hexagonal Mg3RuGa3Ge2 (P-62m)
functional: r2SCAN+SOC
enthalpy of formation: -0.2 eV/atom

RbRhTe2 (R3m)
functional: vdW-DF2
enthalpy of formation: -0.6 eV/atom

trigonal Pb4Hg2Se5Te (P-3m1)
functional: DFT (LDA)
remark: doubtful: it includes the strain energy of another functional's geometry
enthalpy of formation: -0.4 eV/atom

triclinic Ag2InGaSeTe3 (P1)
functional: DFT-HSE06
enthalpy of formation: -0.4 eV/atom

cubic PtNiAl2 (Fm-3m)
functional: RPA@r2SCAN
enthalpy of formation: -0.8 eV/atom

SrHN (Cmcm)
functional: optB88-vdW
enthalpy of formation: -1.0 eV/atom

hexagonal TiNi2Si (P63/mmc)
functional: DFT-PBEsol
enthalpy of formation: -0.8 eV/atom

ZrTi4MoN6 (P3m1)
functional: optPBE-vdW
enthalpy of formation: -1.6 eV/atom

LiCdAs (R-3m)
functional: DFT (LDA)
remark: doubtful: it includes the strain energy of another functional's geometry
enthalpy of formation: -0.3 eV/atom

cubic Au3NbSe4 (P-43m)
functional: DFT-HSE06
enthalpy of formation: -0.4 eV/atom

trigonal PtCu2Al2 (P3m1)
functional: DFT-HSE06
enthalpy of formation: -0.5 eV/atom

PbHfO3 (C2/m)
functional: DFT (LDA)
remark: doubtful: it includes the strain energy of another functional's geometry
enthalpy of formation: -2.9 eV/atom

rhombohedral GaAl4As5 (R3m)
functional: AM05
remark: doubtful: it includes the strain energy of another functional's geometry
enthalpy of formation: -0.4 eV/atom

Cd2HgZnSe4 (Amm2)
functional: DFT-PBEsol
enthalpy of formation: -0.5 eV/atom

InGa3BBi5 (R3m)
functional: BLYP
enthalpy of formation: 0.2 eV/atom

tetragonal NaYF4 (P4/mmm)
functional: DFT-r2SCAN
enthalpy of formation: -4.0 eV/atom
experimental value: NaYF4 (alloy, P-6): formation enthalpy -2311 kJ/mol, or -3.992 eV/atom (298 K, oxide melt solution calorimetry)

hexagonal LiCaAs (P63/mmc)
functional: PET-OMat-S (machine-learned potential)
enthalpy of formation: -1.0 eV/atom

Mg3CdGe8 (R-3m)
functional: PBEsol+D3(BJ)
remark: doubtful: it includes the strain energy of another functional's geometry
enthalpy of formation: 0.0 eV/atom

hexagonal Zr4N2AsSb (P-6m2)
functional: DFT-r2SCAN
enthalpy of formation: -1.4 eV/atom

Hg4SSe3 (R3m)
functional: MACE-MPA-0 (machine-learned potential)
enthalpy of formation: -0.2 eV/atom

Zr2CSn (R-3m)
functional: DFT-HSE06
enthalpy of formation: -0.9 eV/atom

monoclinic GaSb3Se3Te3 (Pm)
functional: DFT (LDA)
remark: doubtful: it includes the strain energy of another functional's geometry
enthalpy of formation: -0.2 eV/atom

rhombohedral Y3Ag3ZrTe8 (R-3m)
functional: PET-OMAD-S (machine-learned potential)
enthalpy of formation: -0.8 eV/atom

monoclinic CsPdCl3 (C2/m)
functional: DFT (LDA)
enthalpy of formation: -1.3 eV/atom

HgSnSe2 (P4/mmm)
functional: rVV10
enthalpy of formation: -0.3 eV/atom

tetragonal YTiSi (P4/nmm)
functional: BEEF-vdW
enthalpy of formation: -0.7 eV/atom

monoclinic HfZrTiSe4S2 (Cm)
functional: rev-vdW-DF2
remark: doubtful: it includes the strain energy of another functional's geometry
enthalpy of formation: -1.4 eV/atom

rhombohedral Cu3VSe3Te (R3m)
functional: r2SCAN+SOC
remark: doubtful: it includes the strain energy of another functional's geometry
enthalpy of formation: -0.5 eV/atom

monoclinic Na3TiCo2O6 (C2/m)
functional: DFT-PBEsol
remark: doubtful
enthalpy of formation: -1.8 eV/atom

monoclinic CsRbLi4Cl6 (C2/m)
functional: DFT-r2SCAN
enthalpy of formation: -2.1 eV/atom

YZnPS (R-3m)
functional: r2SCAN+D3(BJ)
enthalpy of formation: -1.4 eV/atom

Na2InAlSeS3 (P1)
functional: PET-OMat-S (machine-learned potential)
enthalpy of formation: -1.0 eV/atom